Calculated properties

compound; space group; system; functional; remark; result; measured
YSi2NbO8; No. 82; -3.6% (001) biaxial strain; DFT (PBE); -; strain component in the direction normal to (001) 3.986 %; -
ordered Ge0.5Si2.5N4; No. 82; -; HSE06@PBE; -; theoretical lowest direct band-gap energy E_dir 5.404 eV; -
GaB2N2As; P3m1; on the lattice of GaB2N2P; DFT (PBEsol); -; "average nearest-neighbor distance 1.737 angstrom; mean distance between the arsenic site and the 4 closest atoms 1.949 angstrom"; -
Cu2SSe; P3m1; -; MACE-MPA-0 (machine-learned potential); -; mean atomic volume 20 Å^3/atom; -
ordered Sc2Se1.5Te1.5; No. 5; -; DFT (PBEsol); -; mean atomic volume 25 Å^3/atom; -
ordered Cd0.5Zn0.5Se; No. 164; constrained to the CdZnTe2 lattice; optB88-vdW; -; average electron effective mass 0.15 m_0; -
ScAl2N3; No. 156; -; HSE06 hybrid DFT; -; theoretical bandgap 4.2 eV; -
GaAl4PAs4; R3m; -2% biaxial strain in the (0001) plane; r2SCAN meta-GGA; without LO-TO splitting; highest optical phonon frequency at Γ 451 1/cm; -
A7 elemental antimony; -; -; CHGNet 0.3.0 (machine-learned potential); doubtful: it relaxed to a cell whose proportions differ from the given one's by over 8%; mean atomic volume 31 Å^3/atom; volume = 30.14 Å³/atom (diffraction)
GaAl3N4; Pm; -; TASK; -; theoretical bandgap 5.0 eV; Al0.75Ga0.25N (alloy, wurtzite, P63mc): band gap = 5.25 eV (film, 300 K, deep-UV photoluminescence)
KNaMnF5; No. 12; -; r2SCAN meta-GGA; -; magnetization M 0.5 μB per atom; -
cubic strontium titanium oxide; No. 221; -; DFT (PBEsol); without LO-TO splitting; highest optical phonon frequency at Γ 535 1/cm; highest zone-centre phonon = 546 cm⁻¹ (cubic perovskite, earlier experimental reports)
In3GaSe3S; P3m1; +2.4% biaxial strain in the (0001) plane; PET-OMat-S+D3(BJ) (machine-learned potential); -; lowest optical phonon frequency at Γ (imaginary shown as negative) 17.56 1/cm; -
caesium hexafluorogermanate (Cs2GeF6); No. 225; -; PET-MAD-S 1.6+D3(BJ) (machine-learned potential); -; mean atomic volume 20 Å^3/atom; volume = 20.18 Å³/atom (diffraction)
Ac2ZnGe; Fm-3m; -; DFT-LDA; -; lowest optical phonon frequency at Γ (imaginary shown as negative) 94.47 1/cm; -
InGa5N6; Cm; +3% uniaxial strain along [100], other dimensions held; GFN1-xTB (tight binding); -; "ΔE vs. the undeformed cell 6.059 meV atom⁻¹; applied uniaxial stress (σ > 0 for tension) 4.662 GPa"; -
TlGaP2; No. 160; -; MACE-MPA-0 (machine-learned potential); -; lowest optical phonon frequency at Γ (imaginary shown as negative) 52.40 1/cm; -
CrNbC2; P-6m2; -; DFT (PBE); without LO-TO splitting; highest optical phonon frequency at Γ 661 1/cm; -
AuCuSn2; P-3m1; -3.6% uniaxial strain along [0001], other dimensions held; DFT (PBEsol); -; lowest optical phonon frequency at Γ (imaginary shown as negative) 83.85 1/cm; -
RbTlPtI6; No. 216; constrained to the RbKPtI6 lattice; DFT (PBEsol); -; "average nearest-neighbor distance 2.947 angstrom; mean distance between the thallium site and the 12 closest atoms 3.927 angstrom"; -
HfZrNi2Al2; No. 38; +1% (001) biaxial strain; DFT (PBEsol); -; "DOS within ~0.4 eV of EF 0.529 states/eV per atom; ΔE vs. the undeformed cell 2.408 meV atom⁻¹; average in-plane normal stress (+ tensile, − compressive) 2.381 GPa"; -
BiSbSeTe2; No. 8; +3% (001) biaxial strain; PBE+D3(BJ); -; "ΔE vs. the undeformed cell 9.070 meV atom⁻¹; average in-plane normal stress (+ tensile, − compressive) 1.538 GPa"; -
fluorite-type strontium difluoride; -; -0.8% (110) biaxial strain; GW (G0W0@PBE); -; theoretical lowest direct band-gap energy E_dir 10.32 eV; -
FeCoMn2; No. 225; -; PET-OMat-S (machine-learned potential); -; "aggregate compressional wave velocity VP 5.767 km s⁻¹; vt (polycrystal) 3.410 km s⁻¹; θD^el 501.9 K"; -